Relaxed structures from a DFT study of interstitial Al in Sb2Se3 (Pnma)

They can include metastable forms and reference structures, such as a clean host or a free molecule. Learned potentials proposed many of the starting structures, and made any amorphous part.

A periodic cell (AlSb24Se36, charge +3), relaxed in r2SCAN+rVV10:
61
Lattice="0 0 -11.609 0 -11.9659 0 -12.0115 0 0" pbc="T T T"
Sb -4.31 -4.97 -11.233
Sb -4.374 -9.014 -11.067
Sb -4.39 -0.933 -11.068
Se -10.36 -9.188 -10.934
Se -10.451 -5.011 -10.912
Se -10.376 -0.851 -10.93
Se -6.747 -4.994 -10.226
Al -8.447 -10.978 -10.149
Se -6.814 -9.007 -9.982
Se -6.814 -0.967 -9.957
Sb -11.813 -10.988 -9.592
Sb -11.562 -7.009 -9.488
Sb -11.564 -3.002 -9.492
Se -3.561 -7 -9.401
Se -3.567 -2.967 -9.407
Se -3.461 -10.964 -9.302
Se -9.57 -10.98 -7.999
Se -9.385 -7.008 -8.003
Se -9.392 -2.977 -8.003
Sb -5.619 -10.938 -7.675
Sb -5.667 -6.913 -7.695
Sb -5.669 -3.015 -7.695
Se -0.53 -4.993 -7.429
Se -0.576 -8.944 -7.243
Se -0.583 -1.02 -7.244
Se -4.425 -8.877 -6.398
Se -4.386 -4.957 -6.422
Se -4.432 -1.022 -6.408
Sb -10.182 -4.996 -6.282
Sb -10.255 -8.86 -6.073
Sb -10.257 -1.125 -6.088
Sb -1.682 -10.953 -5.374
Se -7.452 -11.011 -5.262
Sb -1.713 -6.948 -5.296
Sb -1.722 -2.987 -5.282
Se -7.495 -6.947 -5.186
Se -7.498 -3.089 -5.19
Se -11.346 -10.964 -4.275
Se -11.303 -6.943 -4.312
Se -11.309 -3.025 -4.315
Sb -6.256 -8.971 -3.953
Sb -6.253 -1.056 -3.958
Sb -6.288 -5.009 -3.766
Se -2.461 -8.94 -3.552
Se -2.469 -0.999 -3.552
Se -2.432 -4.972 -3.483
Se -8.608 -8.919 -2.519
Se -8.61 -1.083 -2.528
Se -8.547 -5.001 -2.28
Sb -0.328 -8.934 -1.962
Sb -0.326 -0.946 -1.96
Sb -0.308 -4.939 -1.783
Se -5.367 -10.979 -1.683
Se -5.407 -7.038 -1.491
Se -5.406 -2.944 -1.481
Sb -7.85 -10.991 -1.173
Se -1.543 -10.919 -0.619
Se -1.496 -6.961 -0.535
Sb -7.783 -6.946 -0.46
Sb -7.798 -3.071 -0.482
Se -1.494 -2.903 -0.54

A periodic cell (AlSb24Se36, charge +3), relaxed in r2SCAN+rVV10:
61
Lattice="0 0 -11.609 0 -11.9659 0 -12.0115 0 0" pbc="T T T"
Sb -4.257 -9.002 -11.35
Sb -4.258 -4.753 -11.323
Sb -4.181 -0.925 -11.121
Se -10.423 -9.178 -10.994
Se -10.44 -5.063 -10.964
Se -10.403 -1.158 -10.959
Se -6.569 -8.919 -10.157
Se -6.581 -4.908 -10.154
Se -6.556 -0.878 -10.021
Sb -11.684 -11.142 -9.703
Sb -11.63 -7.12 -9.741
Sb -11.725 -3.083 -9.68
Se -3.337 -10.888 -9.42
Se -3.452 -6.887 -9.384
Se -3.403 -2.932 -9.389
Se -9.502 -7.105 -8.093
Se -9.565 -11.082 -8.016
Se -9.622 -3.136 -7.991
Sb -5.519 -10.892 -7.94
Sb -5.699 -6.849 -7.809
Sb -5.598 -2.917 -7.843
Se -0.706 -9.165 -7.391
Se -0.829 -5.169 -7.403
Al -2.261 -7.284 -7.323
Se -0.742 -1.08 -7.168
Se -4.292 -8.705 -6.483
Se -4.447 -0.916 -6.469
Se -4.462 -4.926 -6.427
Sb -10.28 -9.089 -6.312
Sb -10.413 -5.185 -6.309
Sb -10.319 -1.153 -6.17
Sb -1.762 -11.115 -5.289
Se -7.495 -10.889 -5.269
Se -7.551 -2.967 -5.262
Sb -1.795 -3.015 -5.3
Se -7.544 -6.962 -5.221
Sb -1.847 -7.045 -4.634
Se -11.384 -11.025 -4.285
Se -11.4 -3.145 -4.328
Se -11.367 -7.082 -4.137
Sb -6.362 -0.953 -3.993
Sb -6.379 -4.957 -3.892
Sb -6.392 -8.934 -3.777
Se -2.474 -1.086 -3.486
Se -2.551 -9.114 -3.258
Se -2.534 -4.971 -3.267
Se -8.534 -4.914 -2.262
Se -8.485 -0.938 -2.29
Se -8.527 -8.936 -2.237
Sb -0.21 -1.065 -1.994
Sb -0.206 -9.065 -1.85
Sb -0.178 -5.015 -1.822
Se -5.315 -10.914 -1.511
Se -5.344 -6.913 -1.547
Se -5.297 -2.895 -1.507
Se -1.462 -11.092 -0.623
Se -1.419 -7.016 -0.555
Se -1.47 -2.994 -0.606
Sb -7.729 -2.938 -0.54
Sb -7.711 -10.931 -0.449
Sb -7.688 -6.913 -0.431

A periodic cell (AlSb24Se36, charge +1), relaxed in r2SCAN+rVV10:
61
Lattice="0 0 -11.609 0 -11.9659 0 -12.0115 0 0" pbc="T T T"
Se -10.513 -5.063 -11.023
Sb -4.276 -4.954 -10.999
Se -10.488 -1.029 -11.022
Sb -4.29 -0.976 -11.016
Se -10.522 -9.024 -10.948
Al -4.392 -8.947 -10.107
Se -6.665 -4.987 -9.982
Se -6.668 -0.963 -9.974
Se -6.772 -8.96 -9.86
Sb -11.646 -3.039 -9.68
Sb -11.693 -11.043 -9.611
Sb -11.708 -7.009 -9.601
Se -3.495 -2.975 -9.24
Se -3.461 -10.942 -9.118
Se -3.459 -6.952 -9.111
Se -9.499 -11.02 -8.076
Se -9.506 -6.978 -8.079
Se -9.454 -3.021 -8.148
Sb -5.711 -2.957 -7.667
Sb -5.706 -10.97 -7.578
Sb -5.707 -6.904 -7.567
Se -0.578 -8.992 -7.357
Se -0.598 -4.936 -7.351
Se -0.596 -1.068 -7.35
Sb -10.226 -9.007 -6.254
Sb -10.228 -5 -6.313
Se -4.523 -4.886 -6.272
Sb -10.226 -1.052 -6.316
Se -4.519 -1.011 -6.28
Se -4.545 -8.925 -6.249
Sb -1.658 -11.009 -5.507
Sb -1.661 -6.949 -5.501
Sb -1.75 -2.991 -5.326
Se -7.604 -11.013 -5.082
Se -7.612 -6.978 -5.08
Se -7.642 -3.002 -5.078
Se -11.307 -11.017 -4.399
Se -11.309 -6.965 -4.406
Se -11.385 -3.003 -4.269
Se -2.296 -8.986 -3.79
Sb -6.48 -8.99 -3.731
Sb -6.425 -4.965 -3.744
Sb -6.41 -1.041 -3.741
Se -2.504 -5.028 -3.59
Se -2.509 -0.955 -3.592
Se -8.595 -8.967 -2.087
Sb -0.214 -8.958 -2.053
Se -8.55 -4.992 -2.102
Se -8.544 -0.969 -2.106
Sb -0.343 -1.003 -2.055
Sb -0.344 -4.925 -2.046
Se -5.472 -11.031 -1.427
Se -5.482 -6.888 -1.445
Se -5.339 -2.972 -1.333
Sb -3.827 -8.943 -1.061
Se -1.502 -10.897 -0.677
Se -1.504 -7.004 -0.674
Se -1.549 -2.962 -0.669
Sb -7.772 -2.989 -0.345
Sb -7.833 -10.936 -0.214
Sb -7.822 -7.017 -0.192

A periodic cell (AlSb24Se36, charge +1), relaxed in r2SCAN+rVV10:
61
Lattice="0 0 -11.609 0 -11.9659 0 -12.0115 0 0" pbc="T T T"
Al -6.97 -7.031 -11.569
Sb -4.152 -9.033 -11.235
Sb -4.151 -5.003 -11.228
Sb -4.252 -1.03 -11.195
Se -10.467 -1.051 -10.964
Se -10.509 -9.077 -10.889
Se -10.497 -5.004 -10.889
Se -6.594 -8.975 -10.181
Se -6.61 -5.075 -10.194
Se -6.67 -1.065 -10.192
Sb -11.665 -11.088 -9.526
Sb -11.682 -7.031 -9.54
Sb -11.655 -2.974 -9.514
Se -3.488 -11.021 -9.39
Se -3.415 -7.021 -9.406
Se -3.479 -3.031 -9.394
Se -9.479 -11.013 -8.009
Se -9.485 -7.013 -8.017
Se -9.468 -3.006 -8.01
Sb -5.559 -6.996 -7.774
Sb -5.613 -11.01 -7.724
Sb -5.6 -2.999 -7.729
Se -0.625 -9.007 -7.267
Se -0.615 -4.985 -7.27
Se -0.601 -1.016 -7.257
Se -4.381 -9.001 -6.452
Se -4.378 -1.012 -6.457
Se -4.395 -4.995 -6.427
Sb -10.251 -8.998 -6.211
Sb -10.248 -5.024 -6.207
Sb -10.229 -1.03 -6.199
Sb -1.715 -10.953 -5.291
Sb -1.707 -6.976 -5.332
Sb -1.713 -2.993 -5.288
Se -7.431 -11.064 -5.228
Se -7.461 -7.072 -5.236
Se -7.433 -3.042 -5.218
Se -11.35 -10.983 -4.264
Se -11.332 -6.986 -4.325
Se -11.338 -3.013 -4.276
Sb -6.272 -9.031 -3.871
Sb -6.299 -5.086 -3.839
Sb -6.269 -1.071 -3.837
Se -2.459 -8.963 -3.518
Se -2.47 -4.991 -3.519
Se -2.506 -1 -3.507
Se -8.664 -4.855 -2.565
Se -8.623 -9.234 -2.546
Se -8.5 -1.042 -2.31
Sb -0.277 -8.959 -1.932
Sb -0.312 -4.952 -1.91
Sb -0.329 -0.977 -1.944
Se -5.238 -7.026 -1.577
Se -5.35 -3.064 -1.552
Se -5.344 -11.002 -1.528
Sb -9.327 -7.049 -1.162
Se -1.503 -10.935 -0.599
Se -1.46 -6.964 -0.57
Se -1.52 -2.97 -0.582
Sb -7.746 -11.048 -0.514
Sb -7.742 -3.029 -0.523

A periodic cell (AlSb24Se36, charge +3), relaxed in HSE06:
61
Lattice="0 0 -11.609 0 -11.9659 0 -12.0115 0 0" pbc="T T T"
Sb -4.198 -8.998 -11.255
Sb -4.288 -4.981 -11.188
Sb -4.29 -1.023 -11.194
Se -10.557 -9.027 -11.034
Se -10.553 -5 -10.939
Se -10.557 -1.06 -10.943
Se -6.645 -5.008 -10.139
Se -6.646 -1.017 -10.144
Se -6.576 -8.978 -9.903
Sb -11.719 -6.936 -9.557
Sb -11.728 -3.022 -9.584
Sb -11.708 -11.091 -9.539
Se -3.49 -10.973 -9.415
Al -8.876 -8.995 -9.368
Se -3.477 -7.004 -9.421
Se -3.476 -3.004 -9.398
Se -9.472 -10.935 -8.101
Se -9.478 -7.062 -8.11
Se -9.559 -3.001 -8.016
Sb -5.571 -10.986 -7.761
Sb -5.559 -6.944 -7.77
Sb -5.581 -2.99 -7.822
Se -0.583 -5.051 -7.338
Se -0.588 -0.952 -7.333
Se -0.639 -8.977 -7.245
Se -4.458 -8.967 -6.428
Se -4.438 -4.93 -6.397
Se -4.45 -1.034 -6.402
Sb -10.325 -4.838 -6.132
Sb -10.326 -1.149 -6.139
Sb -10.385 -8.977 -5.999
Sb -1.769 -10.944 -5.447
Sb -1.768 -6.954 -5.441
Sb -1.844 -2.978 -5.289
Se -7.545 -11.028 -5.202
Se -7.538 -7.032 -5.211
Se -7.58 -3.04 -5.157
Se -11.326 -2.993 -4.405
Se -11.424 -10.977 -4.331
Se -11.413 -6.973 -4.339
Sb -6.402 -9.022 -3.868
Sb -6.405 -1.04 -3.856
Sb -6.411 -5.045 -3.848
Se -2.546 -8.961 -3.647
Se -2.431 -4.954 -3.575
Se -2.447 -1.015 -3.579
Se -8.554 -9.002 -2.305
Sb -0.435 -8.94 -2.152
Se -8.549 -5.016 -2.243
Se -8.541 -1.015 -2.238
Sb -0.354 -4.955 -1.834
Sb -0.377 -0.963 -1.849
Se -5.365 -10.957 -1.472
Se -5.372 -7.03 -1.489
Se -5.381 -3.012 -1.483
Se -1.55 -6.976 -0.664
Sb -7.769 -11.058 -0.581
Se -1.541 -10.892 -0.649
Sb -7.773 -6.959 -0.595
Se -1.587 -2.96 -0.601
Sb -7.677 -3.023 -0.333

A periodic cell (AlSb24Se36, charge +2, net moment 1 μB), relaxed in HSE06:
61
Lattice="0 0 -11.609 0 -11.9659 0 -12.0115 0 0" pbc="T T T"
Sb -3.913 -8.98 -11.257
Sb -4.285 -4.985 -11.213
Sb -4.285 -1.002 -11.218
Se -10.583 -9.03 -10.989
Se -10.575 -5.017 -10.931
Se -10.567 -1.052 -10.94
Se -6.625 -5.008 -10.144
Se -6.623 -1.014 -10.145
Se -6.675 -8.988 -9.949
Sb -11.726 -3.023 -9.577
Sb -11.763 -11.088 -9.547
Sb -11.784 -6.938 -9.534
Se -3.454 -10.961 -9.418
Se -3.442 -7.003 -9.418
Se -3.476 -3.004 -9.415
Al -8.901 -8.992 -9.296
Se -9.553 -10.943 -8.064
Se -9.559 -7.044 -8.074
Se -9.562 -3.007 -8.017
Sb -5.589 -10.948 -7.828
Sb -5.574 -6.976 -7.826
Sb -5.572 -2.986 -7.819
Se -0.605 -5.038 -7.336
Se -0.608 -0.965 -7.325
Se -0.676 -8.975 -7.229
Se -4.472 -8.966 -6.446
Se -4.448 -4.957 -6.427
Se -4.464 -1.003 -6.428
Sb -10.334 -4.85 -6.134
Sb -10.336 -1.155 -6.141
Sb -10.415 -8.982 -5.998
Sb -1.789 -10.966 -5.421
Sb -1.789 -6.937 -5.42
Sb -1.865 -2.972 -5.287
Se -7.556 -11.025 -5.21
Se -7.551 -7.038 -5.217
Se -7.573 -3.042 -5.171
Se -11.35 -3.006 -4.412
Se -11.432 -10.982 -4.333
Se -11.426 -6.968 -4.339
Sb -6.414 -9.026 -3.867
Sb -6.403 -1.029 -3.857
Sb -6.408 -5.059 -3.846
Se -2.56 -8.964 -3.64
Se -2.42 -4.938 -3.56
Se -2.43 -1.022 -3.559
Se -8.532 -9.002 -2.271
Se -8.534 -5.019 -2.234
Se -8.525 -1.012 -2.231
Sb -0.443 -8.942 -2.136
Sb -0.313 -4.921 -1.826
Sb -0.316 -1.011 -1.847
Se -5.326 -10.956 -1.501
Se -5.342 -7.024 -1.514
Se -5.374 -3.01 -1.495
Se -1.522 -10.918 -0.664
Se -1.548 -6.961 -0.68
Se -1.577 -2.958 -0.594
Sb -7.7 -11.028 -0.537
Sb -7.709 -6.987 -0.542
Sb -7.698 -3.022 -0.404

A periodic cell (AlSb24Se36, charge +1), relaxed in HSE06:
61
Lattice="0 0 -11.609 0 -11.9659 0 -12.0115 0 0" pbc="T T T"
Sb -4.279 -8.889 -11.103
Sb -4.283 -4.954 -11.098
Se -10.509 -9.004 -10.993
Se -10.493 -5.001 -11.005
Se -10.552 -1.01 -11.022
Sb -2.685 -0.926 -10.448
Se -6.651 -8.946 -10.095
Se -6.644 -4.909 -10.07
Se -6.765 -0.952 -10.042
Sb -11.702 -10.984 -9.672
Sb -11.648 -6.998 -9.657
Sb -11.675 -3.017 -9.689
Se -3.532 -6.933 -9.328
Se -3.394 -10.712 -9.089
Se -3.359 -3.119 -9.074
Se -9.579 -10.983 -8.065
Se -9.532 -6.976 -8.071
Se -9.57 -2.983 -8.065
Sb -5.7 -10.915 -7.752
Sb -5.712 -6.906 -7.781
Sb -5.676 -2.886 -7.782
Se -0.647 -8.961 -7.338
Se -0.659 -4.964 -7.325
Se -0.664 -0.99 -7.28
Se -4.593 -8.882 -6.396
Se -4.591 -4.935 -6.407
Se -4.56 -0.908 -6.38
Sb -10.314 -8.993 -6.305
Sb -10.315 -4.983 -6.308
Sb -10.316 -1.004 -6.265
Sb -1.754 -10.938 -5.411
Sb -1.772 -6.945 -5.421
Sb -1.755 -2.955 -5.417
Se -7.609 -2.983 -5.164
Se -7.619 -10.942 -5.144
Se -7.628 -6.965 -5.136
Se -11.409 -10.94 -4.365
Se -11.431 -6.959 -4.367
Se -11.419 -2.989 -4.359
Sb -6.431 -8.938 -3.863
Sb -6.443 -4.978 -3.858
Sb -6.486 -0.982 -3.81
Se -2.52 -8.927 -3.627
Se -2.527 -4.973 -3.626
Se -2.504 -0.963 -3.621
Se -8.506 -8.921 -2.185
Se -8.515 -4.951 -2.182
Se -8.581 -0.961 -2.168
Sb -0.381 -8.859 -2.096
Sb -0.387 -4.994 -2.103
Sb -0.359 -0.945 -2.08
Se -5.426 -10.967 -1.418
Se -5.347 -6.916 -1.4
Se -5.415 -2.906 -1.406
Se -1.502 -10.874 -0.74
Se -1.542 -6.928 -0.674
Se -1.514 -2.966 -0.74
Sb -7.833 -10.919 -0.366
Sb -7.738 -6.95 -0.407
Sb -7.836 -2.973 -0.37
Al -5.035 -0.948 -0.041

A periodic cell (AlSb24Se36, charge +3), relaxed in DD-RSH-CAM:
61
Lattice="0 0 -11.609 0 -11.9659 0 -12.0115 0 0" pbc="T T T"
Sb -4.147 -8.998 -11.274
Sb -4.276 -4.981 -11.192
Sb -4.281 -1.021 -11.195
Se -10.562 -9.031 -11.03
Se -10.564 -1.058 -10.952
Se -10.556 -5.012 -10.944
Se -6.635 -5.011 -10.13
Se -6.64 -1.015 -10.134
Se -6.583 -8.981 -9.91
Sb -11.747 -6.945 -9.563
Sb -11.737 -3.023 -9.591
Sb -11.729 -11.085 -9.539
Se -3.49 -10.964 -9.415
Al -8.879 -8.994 -9.36
Se -3.477 -7.014 -9.42
Se -3.467 -3.006 -9.392
Se -9.481 -10.937 -8.091
Se -9.493 -7.06 -8.101
Se -9.566 -3 -8.014
Sb -5.584 -10.982 -7.758
Sb -5.572 -6.95 -7.767
Sb -5.591 -2.992 -7.828
Se -0.598 -5.038 -7.333
Se -0.604 -0.96 -7.324
Se -0.65 -8.977 -7.248
Se -4.458 -8.967 -6.419
Se -4.442 -4.933 -6.393
Se -4.456 -1.03 -6.395
Sb -10.324 -4.847 -6.133
Sb -10.325 -1.142 -6.137
Sb -10.376 -8.977 -6.024
Sb -1.783 -10.953 -5.438
Sb -1.782 -6.942 -5.433
Sb -1.853 -2.979 -5.298
Se -7.547 -11.033 -5.212
Se -7.539 -7.034 -5.223
Se -7.578 -3.042 -5.166
Se -11.336 -2.997 -4.396
Se -11.427 -10.976 -4.324
Se -11.414 -6.975 -4.338
Sb -6.395 -9.024 -3.874
Sb -6.396 -5.045 -3.857
Sb -6.388 -1.044 -3.866
Se -2.555 -8.957 -3.637
Se -2.432 -4.952 -3.566
Se -2.454 -1.016 -3.573
Se -8.552 -9.001 -2.304
Sb -0.416 -8.935 -2.171
Se -8.547 -5.013 -2.247
Se -8.538 -1.014 -2.244
Sb -0.368 -0.954 -1.853
Sb -0.339 -4.957 -1.833
Se -5.354 -10.956 -1.477
Se -5.361 -7.03 -1.495
Se -5.378 -3.013 -1.494
Sb -7.762 -11.054 -0.567
Se -1.524 -10.874 -0.63
Sb -7.765 -6.963 -0.582
Se -1.533 -6.982 -0.641
Se -1.576 -2.958 -0.596
Sb -7.69 -3.022 -0.358

A periodic cell (AlSb24Se36, charge +2, net moment 1 μB), relaxed in DD-RSH-CAM:
61
Lattice="0 0 -11.609 0 -11.9659 0 -12.0115 0 0" pbc="T T T"
Sb -3.907 -8.982 -11.265
Sb -4.279 -4.985 -11.211
Sb -4.279 -1.003 -11.217
Se -10.577 -9.033 -10.996
Se -10.573 -5.021 -10.936
Se -10.565 -1.051 -10.946
Se -6.628 -5.009 -10.136
Se -6.626 -1.013 -10.137
Se -6.664 -8.987 -9.947
Sb -11.776 -11.084 -9.553
Sb -11.735 -3.024 -9.579
Sb -11.801 -6.946 -9.54
Se -3.451 -10.96 -9.411
Se -3.439 -7.005 -9.413
Se -3.471 -3.004 -9.406
Al -8.9 -8.992 -9.298
Se -9.552 -10.946 -8.065
Se -9.56 -7.042 -8.077
Se -9.554 -3.007 -8.025
Sb -5.598 -10.95 -7.82
Sb -5.583 -6.974 -7.819
Sb -5.585 -2.987 -7.818
Se -0.612 -5.035 -7.341
Se -0.614 -0.967 -7.329
Se -0.679 -8.975 -7.235
Se -4.472 -8.966 -6.436
Se -4.448 -4.955 -6.417
Se -4.465 -1.005 -6.419
Sb -10.329 -4.85 -6.135
Sb -10.331 -1.155 -6.142
Sb -10.404 -8.982 -6.007
Sb -1.795 -10.968 -5.419
Sb -1.795 -6.934 -5.418
Sb -1.868 -2.973 -5.287
Se -7.557 -11.027 -5.217
Se -7.55 -7.038 -5.226
Se -7.571 -3.043 -5.181
Se -11.347 -3.006 -4.401
Se -11.429 -10.984 -4.327
Se -11.423 -6.966 -4.335
Sb -6.406 -9.027 -3.872
Sb -6.398 -5.057 -3.851
Sb -6.391 -1.031 -3.863
Se -2.562 -8.963 -3.634
Se -2.427 -4.939 -3.552
Se -2.435 -1.02 -3.55
Se -8.541 -9.001 -2.28
Se -8.541 -5.018 -2.242
Se -8.531 -1.011 -2.238
Sb -0.432 -8.94 -2.142
Sb -0.302 -4.918 -1.82
Sb -0.305 -1.011 -1.842
Se -5.321 -10.955 -1.509
Se -5.34 -7.024 -1.52
Se -5.372 -3.01 -1.502
Se -1.522 -10.906 -0.652
Se -1.547 -6.966 -0.672
Se -1.577 -2.957 -0.583
Sb -7.705 -11.027 -0.539
Sb -7.715 -6.987 -0.543
Sb -7.706 -3.022 -0.406

A periodic cell (AlSb24Se36, charge +1), relaxed in DD-RSH-CAM:
61
Lattice="0 0 -11.609 0 -11.9659 0 -12.0115 0 0" pbc="T T T"
Sb -4.274 -8.891 -11.103
Sb -4.278 -4.952 -11.097
Se -10.509 -9.006 -11
Se -10.492 -5.004 -11.014
Se -10.549 -1.011 -11.03
Sb -2.682 -0.926 -10.446
Se -6.655 -8.946 -10.09
Se -6.648 -4.909 -10.063
Se -6.767 -0.952 -10.038
Sb -11.715 -10.986 -9.676
Sb -11.66 -6.999 -9.66
Sb -11.685 -3.019 -9.695
Se -3.523 -6.933 -9.323
Se -3.391 -10.709 -9.081
Se -3.354 -3.122 -9.065
Se -9.575 -10.984 -8.071
Se -9.527 -6.976 -8.078
Se -9.565 -2.983 -8.071
Sb -5.72 -6.906 -7.781
Sb -5.686 -2.887 -7.778
Sb -5.712 -10.914 -7.748
Se -0.649 -8.961 -7.342
Se -0.662 -4.964 -7.329
Se -0.665 -0.99 -7.281
Se -4.591 -8.881 -6.389
Se -4.589 -4.934 -6.4
Se -4.56 -0.906 -6.372
Sb -10.307 -8.993 -6.306
Sb -10.309 -4.983 -6.31
Sb -10.309 -1.004 -6.265
Sb -1.759 -10.939 -5.409
Sb -1.777 -6.945 -5.421
Sb -1.761 -2.956 -5.415
Se -7.621 -10.943 -5.151
Se -7.61 -2.984 -5.172
Se -7.629 -6.967 -5.144
Se -11.405 -10.939 -4.36
Se -11.426 -6.96 -4.363
Se -11.415 -2.99 -4.355
Sb -6.421 -8.937 -3.868
Sb -6.434 -4.98 -3.863
Sb -6.477 -0.983 -3.814
Se -2.523 -8.926 -3.62
Se -2.53 -4.973 -3.618
Se -2.508 -0.963 -3.615
Se -8.513 -8.92 -2.192
Se -8.523 -4.951 -2.189
Se -8.589 -0.96 -2.175
Sb -0.369 -8.859 -2.093
Sb -0.375 -4.994 -2.101
Sb -0.346 -0.944 -2.079
Se -5.425 -10.966 -1.421
Se -5.343 -6.915 -1.407
Se -5.412 -2.905 -1.409
Se -1.502 -10.873 -0.734
Se -1.542 -6.927 -0.666
Se -1.514 -2.963 -0.733
Sb -7.842 -10.916 -0.367
Sb -7.742 -6.949 -0.407
Sb -7.844 -2.975 -0.371
Al -5.037 -0.947 -0.042

A periodic cell (AlSb24Se36, charge +1), relaxed in HSE06:
61
Lattice="0 0 -11.609 0 -11.9659 0 -12.0115 0 0" pbc="T T T"
Al -6.976 -7.029 -11.568
Sb -4.179 -9.024 -11.243
Sb -4.175 -5.004 -11.239
Sb -4.273 -1.027 -11.202
Se -10.509 -9.068 -10.869
Se -10.498 -5.012 -10.87
Se -10.47 -1.05 -10.935
Se -6.585 -8.976 -10.191
Se -6.596 -5.071 -10.204
Se -6.665 -1.061 -10.209
Sb -11.631 -11.083 -9.513
Sb -11.652 -7.032 -9.529
Sb -11.624 -2.984 -9.506
Se -3.505 -11.023 -9.424
Se -3.431 -7.016 -9.441
Se -3.496 -3.026 -9.427
Se -9.491 -11.016 -7.982
Se -9.507 -7.015 -7.987
Se -9.485 -3.004 -7.984
Sb -5.525 -6.995 -7.799
Sb -5.569 -2.999 -7.751
Sb -5.58 -11.006 -7.746
Se -0.602 -9.003 -7.244
Se -0.592 -4.989 -7.249
Se -0.581 -1.018 -7.242
Se -4.392 -9.001 -6.465
Se -4.384 -1.012 -6.473
Se -4.402 -4.994 -6.445
Sb -10.258 -9.005 -6.198
Sb -10.256 -5.022 -6.192
Sb -10.24 -1.032 -6.188
Sb -1.698 -10.95 -5.304
Sb -1.696 -6.973 -5.344
Sb -1.696 -2.994 -5.301
Se -7.418 -11.061 -5.213
Se -7.451 -7.069 -5.229
Se -7.42 -3.042 -5.202
Se -11.365 -10.983 -4.271
Se -11.348 -6.987 -4.329
Se -11.352 -3.013 -4.284
Sb -6.311 -9.028 -3.857
Sb -6.335 -5.091 -3.827
Sb -6.3 -1.071 -3.828
Se -2.432 -8.96 -3.544
Se -2.441 -4.994 -3.544
Se -2.48 -1.002 -3.538
Se -8.618 -9.231 -2.52
Se -8.652 -4.858 -2.535
Se -8.48 -1.044 -2.281
Sb -0.363 -0.979 -1.952
Sb -0.31 -8.959 -1.937
Sb -0.336 -4.96 -1.92
Se -5.247 -7.025 -1.567
Se -5.36 -10.997 -1.514
Se -5.368 -3.068 -1.539
Sb -9.327 -7.051 -1.161
Se -1.503 -10.939 -0.616
Se -1.46 -6.968 -0.587
Se -1.519 -2.977 -0.604
Sb -7.732 -11.054 -0.506
Sb -7.728 -3.023 -0.511

A periodic cell (AlSb24Se36, charge +1), relaxed in DD-RSH-CAM:
61
Lattice="0 0 -11.609 0 -11.9659 0 -12.0115 0 0" pbc="T T T"
Al -6.974 -7.03 -11.568
Sb -4.169 -9.027 -11.242
Sb -4.167 -5.003 -11.238
Sb -4.269 -1.028 -11.202
Se -10.509 -9.069 -10.876
Se -10.497 -5.014 -10.876
Se -10.47 -1.051 -10.943
Se -6.586 -8.977 -10.188
Se -6.599 -5.072 -10.2
Se -6.668 -1.062 -10.202
Sb -11.643 -11.084 -9.516
Sb -11.666 -7.033 -9.53
Sb -11.637 -2.984 -9.508
Se -3.498 -11.024 -9.417
Se -3.423 -7.017 -9.435
Se -3.489 -3.026 -9.42
Se -9.488 -11.017 -7.989
Se -9.504 -7.014 -7.994
Se -9.481 -3.004 -7.991
Sb -5.534 -6.994 -7.795
Sb -5.59 -11.006 -7.741
Sb -5.578 -2.997 -7.746
Se -0.596 -4.987 -7.254
Se -0.607 -9.004 -7.249
Se -0.586 -1.017 -7.246
Se -4.391 -9 -6.458
Se -4.382 -1.01 -6.465
Se -4.401 -4.993 -6.437
Sb -10.252 -9.004 -6.2
Sb -10.25 -5.021 -6.194
Sb -10.235 -1.032 -6.188
Sb -1.704 -10.95 -5.303
Sb -1.703 -6.973 -5.344
Sb -1.702 -2.994 -5.3
Se -7.421 -11.062 -5.22
Se -7.451 -7.071 -5.237
Se -7.423 -3.043 -5.209
Se -11.362 -10.982 -4.267
Se -11.346 -6.987 -4.329
Se -11.349 -3.013 -4.28
Sb -6.3 -9.029 -3.861
Sb -6.325 -5.09 -3.831
Sb -6.291 -1.071 -3.828
Se -2.436 -8.959 -3.538
Se -2.447 -4.994 -3.538
Se -2.485 -1.001 -3.531
Se -8.621 -9.234 -2.528
Se -8.658 -4.855 -2.544
Se -8.488 -1.044 -2.286
Sb -0.296 -8.956 -1.933
Sb -0.326 -4.958 -1.915
Sb -0.351 -0.978 -1.949
Se -5.245 -7.026 -1.571
Se -5.356 -10.997 -1.519
Se -5.364 -3.068 -1.546
Sb -9.33 -7.051 -1.164
Se -1.503 -10.937 -0.609
Se -1.462 -6.966 -0.579
Se -1.519 -2.973 -0.595
Sb -7.737 -11.053 -0.506
Sb -7.733 -3.025 -0.512
